Computed values

Task: estimate the PBEsol result for Pt5GeSi3 [Amm2].
Answer: lowest optical phonon frequency at Γ (imaginary shown as negative) -52.89 cm-1

Q: What does BEEF-vdW give for BiAsSe [C2/m] (at 1.5 GPa) (remark: without LO-TO splitting)?
A: The highest phonon wavenumber at q = 0 (without LO–TO splitting) is 213 cm-1.

In the lab, unstrained HgS (P3121) shows a band gap of 2.0 eV (red form).
Q: What does HSE06+D3(BJ) give for cinnabar (HgS) [P3221] (-4.5% biaxial strain in the (10-10) plane, other dimensions held)?
A: The theoretical smallest valence-to-conduction band gap at the same k-point is 1.921 eV.

Task: estimate the PBEsol result for YNiSb [P63/mmc] (using the YNiAs cell parameters) (remark: without LO-TO splitting).
Answer: highest phonon wavenumber at q = 0 (without LO–TO splitting) 355 cm-1

Q: What does HSE12s give for Ba2SrZn [P4/mmm]?
A: The theoretical energy gap is 0.00 eV.

Experiment gives TiAg (P4/mmm) a volume of 17.17 Å³/atom (diffraction).
Task: estimate the r2SCAN result for TiAg [P-3m1] (superlattice with a 4 + 4 repeat).
Answer: mean atomic volume 17.3 A^3/atom

Q: What does MACE-MPA-0 (machine-learned potential) give for InAl4SbAs4 [Imm2]?
A: The bulk modulus B is 66 GPa.

Q: What does r2SCAN give for SiC3O8 [C2]?
A: The mean high-frequency relative permittivity is 2.599 and the orientationally averaged refractive index in the long-wavelength limit is 1.612.

Task: estimate the PBEsol result for ScV3O6 [R3].
Answer: mean atomic volume 10.2 A^3/atom

Task: estimate the PET-OMat-S (machine-learned potential) result for CdIn3Ga8 [P-4m2].
Answer: largest normal-mode wavenumber at the simulation cell's Brillouin-zone center 202.7 cm-1

Q: What does HSE06 give for GeSi5 [P3m1]?
A: The theoretical smallest valence-to-conduction band gap at the same k-point is 2.161 eV.

Q: What does HSE06 give for Mg3TiAg4 [P4/mmm]?
A: The lowest optical phonon frequency at Γ (imaginary shown as negative) is 56.17 cm-1.

Task: estimate the PBEsol result for Mg2HgZnS4 [P3m1] (remark: doubtful).
Answer: total (electronic + ionic) dielectric constant 9.7

Q: What does revPBE0 give for TlHgRhI6 [P312]?
A: The theoretical energy gap is 2.52 eV.

Task: estimate the HSE06 result for Ba2Al7Sn [P-4m2].
Answer: mean atomic volume 24.4 A^3/atom

Task: estimate the OFR2 result for Ga3PSb2 [P3m1] (sheared by +4.5% between the [0001] and [11-20] axes).
Answer: N(E) within ~0.2 eV of EF 0.041 states/eV per atom

Task: estimate the optB88-vdW result for LuSi [Cmcm].
Answer: N(E) within ~0.2 eV of EF 0.455 states/eV per atom

Task: estimate the LDA result for Ta4Nb3 [P6/mmm].
Answer: formation energy from the elements 0.18 eV/atom

Task: estimate the r2SCAN result for AgNiZn2 [P4/mmm].
Answer: mean atomic volume 13.5 A^3/atom

Task: estimate the PBEsol result for Si5C3Ge2 [I-4m2].
Answer: mean atomic volume 13.8 A^3/atom

Q: What does SevenNet-l3i5 (machine-learned potential) give for Ca6Si2O [Fm-3m]?
A: The bulk modulus B is 44 GPa.

Q: What does rVV10 give for ZrPtSSe3 [P3m1] (+0.75% (0001) biaxial strain)?
A: The lowest optical phonon frequency at Γ (imaginary shown as negative) is 27.79 cm-1.

Q: What does rVV10 give for FeF4 [Cmmm] (remark: not the ground state; doubtful: the result may have an error that comes from the set-up or the analysis)?
A: The largest on-site spin moment is 3.011 Bohr magnetons.

Q: What does r2SCAN give for FeGaGe [P4/nmm]?
A: The lattice constant a is 3.957 Å, the cell parameter along the c axis is 5.416 Å, the crystallographic density Dx is 7.760 g/cm3, the average nearest-neighbour interatomic distance is 2.447 Å and the avg. distance from Ga to its 10 NNs is 2.658 Å.